{"compound": "Co2 Cu2 Mo1 Zr3", "space_group": "P4mm, no. 99", "method": "r²SCAN", "volume [Å³/atom]": 16}
{"compound": "CdZnGeSe4", "space_group": "I-4", "system": "-4.5% biaxial strain in the (001) plane, other dimensions held", "method": "TASK", "remark": "doubtful", "hole mass (harmonic mean over directions) [m_e]": 0.704}
{"compound": "TiMoS2Se2", "space_group": "P3m1", "system": "+1.5% uniaxial strain along [11-20]", "method": "rVV10", "density of states within about 0.2 eV of the Fermi level [states/eV per atom]": 0.331, "energy relative to the unstrained cell [meV/atom]": 1.712, "uniaxial stress, positive in tension [GPa]": 1.871}
{"compound": "Ag2 F3", "space_group": "R-3c, no. 167", "system": "initial space group R-3", "method": "HSE06", "remark": "doubtful: it includes the strain energy of another functional's geometry", "energy relative to the R-3c structure [meV/atom]": -0.020}
{"compound": "CH3N3O2Se", "space_group": "P-1, no. 2", "method": "r²SCAN+D3(BJ)", "lowest optical phonon at the zone centre (negative if imaginary) [cm⁻¹]": 50.18}
{"compound": "C7H7BrN2S", "space_group": "P-1", "system": "at 3 GPa", "method": "HSE06+D3", "calculated smallest direct gap [eV]": 4.244}
{"compound": "Se6 Sn2 Zr1", "space_group": "P-3m1, no. 164", "method": "rev-vdW-DF2", "shear modulus (Hill average) [GPa]": 19.55, "Young's modulus (Hill average) [GPa]": 48.87, "elastic constant C11 [GPa]": 103.1, "elastic constant C12 [GPa]": 25.88, "elastic constant C13 [GPa]": 13.36}
{"compound": "Mg2 Ni2 Si3", "space_group": "C2/m, no. 12", "system": "-2% uniaxial strain parallel to [100]", "method": "PET-OMAD-S (machine-learned potential)", "energy relative to the unstrained cell [meV/atom]": 3.059, "uniaxial stress, positive in tension [GPa]": -3.574}
{"compound": "HoNiBi", "space_group": "F-43m", "method": "PBEsol+SOC", "density of states within about 0.2 eV of the Fermi level [states/eV per atom]": 1.316, "largest spin moment on one atom [μB]": 3.522, "largest orbital moment on one atom, in size [μB]": 3.796}
{"compound": "Co2 Mn1 Pb1", "space_group": "Fm-3m, no. 225", "system": "+0.75% uniaxial strain parallel to [001]", "method": "GGA-PBEsol", "calculated band gap [eV]": 0.0}
{"compound": "Ga1 Pd3", "space_group": "Pm-3m, no. 221", "method": "GGA-PBEsol", "bulk modulus [GPa]": 190}
{"compound": "In1 K1 Se2", "space_group": "R-3m, no. 166", "method": "PBEsol+D3(BJ)", "calculated band gap [eV]": 1.1, "experimental value": "In1 K1 Se2 (C2/c): band gap = 2.71 eV (film, UV/visible spectroscopy)"}
{"compound": "VMoO5", "space_group": "P4/n", "method": "SCAN", "calculated band gap [eV]": 0.8, "experimental value": "optical gap = 0.9 eV (direct allowed plot, lower of two edges, photoacoustic spectroscopy)"}
{"compound": "HfZr3Ti3In", "space_group": "P3m1", "method": "r²SCAN", "formation energy [eV/atom]": 0.0}
{"compound": "C3 Ge2 Sn7", "space_group": "Cm, no. 8", "method": "r²SCAN", "density of states within about 0.4 eV of the Fermi level [states/eV per atom]": 0.274}
{"compound": "Bi2 O6 Sr1", "space_group": "P-31m, no. 162", "system": "at 7.5 GPa", "method": "r²SCAN", "mean electron effective mass [m_e]": 0.39}
{"compound": "δ-AuSn", "space_group": "P63/mmc", "system": "+2% biaxial strain in the (0001) plane", "method": "r²SCAN", "lattice constant a [Å]": 4.448, "lattice constant c [Å]": 5.522, "density [g/cm³]": 11.08, "mean distance to the nearest neighbour [Å]": 2.838, "shortest distance from Au to its first shell of neighbours [Å]": 2.761, "longest distance from Au to its first shell of neighbours [Å]": 2.916, "experimental value": "unstrained AuSn (δ, NiAs type, P63/mmc): density = 11.74 g/cm³; unstrained AuSn (δ, P63/mmc): a = 4.323, c = 5.517 Å"}
{"compound": "Br5 Cs2 I1 Mo1", "space_group": "I4mm, no. 107", "method": "GGA-PBEsol", "net magnetic moment [μB/atom]": 0.2}
{"compound": "Pd3 Sc2 Si4 Zn1", "space_group": "P-4m2, no. 115", "method": "GGA-PBEsol", "bulk modulus [GPa]": 140}
{"compound": "Al1 Ga3 N2 P2", "space_group": "Pm, no. 6", "method": "GGA-PBEsol", "onset of strong absorption (10 per μm) [eV]": 2.436, "reflectance at 589 nm [%]": 30.41, "refractive index at 589 nm": 3.442, "extinction coefficient at 589 nm": 0.232, "refractive index at 193 nm": 1.920, "extinction coefficient at 193 nm": 2.547}
{"compound": "Ba1 Ca3 O4", "space_group": "Cmmm, no. 65", "method": "HSE06+BSE", "refractive index at 589 nm with excitons": 2.015}
{"compound": "Pd6SbTe2", "space_group": "I4mm", "method": "HSE06", "formation energy [eV/atom]": -0.5}
{"compound": "C4 Ge1 Nb2 Ti1", "space_group": "P3m1, no. 156", "method": "MACE-MPA-0 (machine-learned potential)", "formation energy [eV/atom]": 0.1}
{"compound": "CS14", "space_group": "R-3m", "system": "+1.5% biaxial strain in the (0001) plane", "method": "HSE06+D3", "lattice constant a [Å]": 11.21, "lattice constant c [Å]": 11.77, "density [g/cm³]": 1.790, "mean distance to the nearest neighbour [Å]": 1.939, "shortest distance from C to its first shell of neighbours [Å]": 1.542, "longest distance from C to its first shell of neighbours [Å]": 1.542, "experimental value": "unstrained CS14 (R-3m): a = 10.668, c = 11.551 Å (diffraction)"}
{"compound": "C8 Hf1 Mo2 Ta1 Zr4", "space_group": "C2/m, no. 12", "system": "(001) biaxial strain, ε = +2%", "method": "r²SCAN", "longest distance from Zr to its first shell of neighbours [Å]": 2.358, "strain normal to the (001) plane [%]": -1.177}
{"compound": "C1 Cl2 N2 Yb2", "space_group": "C2/m, no. 12", "method": "r²SCAN", "volume [Å³/atom]": 17}
{"compound": "Ca1 Sr5", "space_group": "P4/mmm, no. 123", "method": "PBEsol+D3(BJ)", "density of states within about 0.2 eV of the Fermi level [states/eV per atom]": 1.130}
{"compound": "Zr3O", "space_group": "P6322", "method": "revTPSS", "density of states within about 0.2 eV of the Fermi level [states/eV per atom]": 0.703}
{"compound": "Ti2GeN", "space_group": "R-3m", "method": "GGA-PBEsol", "lowest optical phonon at the zone centre (negative if imaginary) [cm⁻¹]": 123.0}
{"compound": "Ag1 Co4 Ir1 Ti2", "space_group": "P4/mmm, no. 123", "method": "r²SCAN-L", "density of states within about 0.2 eV of the Fermi level [states/eV per atom]": 0.972}
{"compound": "Mo1 N4 V2 Zr1", "space_group": "P-6m2, no. 187", "method": "vdW-DF3-opt1", "volume [Å³/atom]": 10}
{"compound": "As3 B5 Ga3 N5", "space_group": "P3m1, no. 156", "system": "cell parameters taken from Al3B5N5As3", "method": "r²SCAN+rVV10", "density of states within about 0.4 eV of the Fermi level [states/eV per atom]": 0.279}